Q: What does DFT-PBEsol give for PtPd5As (space group #123)?
A: The volume is 15.3 Å³ per atom.

Q: What does DFT-r2SCAN give for CsPdI3 (space group #12) (remark: doubtful)?
A: The mean electron effective mass is 3.07 electron masses.

Q: What does DFT-r2SCAN give for MgB2Se3S (space group #8)?
A: The mean electronic relative permittivity is 5.719 and the long-wavelength refractive index (mean over directions) is 2.391.

Q: What does r2SCAN+rVV10 give for Pb3Zn2Se5 (space group #160) (lattice parameters set to Pb3Zn2S5 values) (remark: without LO-TO splitting)?
A: The highest zone-center phonon frequency is 280 cm⁻¹.

Task: estimate the MACE-MPA-0 (machine-learned potential) result for Cs2Na2OI2 (space group #139).
Answer: formation energy -1.40 eV per atom

Task: estimate the DFT (LDA) result for YNbSi (space group #129).
Answer: density of states within about 0.2 eV of the Fermi level 1.035 states/eV per atom

Task: estimate the DFT-HSE06 result for Ba2NiAgAs2 (space group #187) (remark: doubtful: it includes the strain energy of another functional's geometry).
Answer: formation energy -0.81 eV per atom

In experiments on ScRh3 (Pm-3m), the formation enthalpy is -206.8 kJ/mol (powder, direct synthesis calorimetry).
Q: What does r2SCAN+rVV10 give for ScRh3 (space group P63/mmc)?
A: The formation energy is -0.62 eV per atom.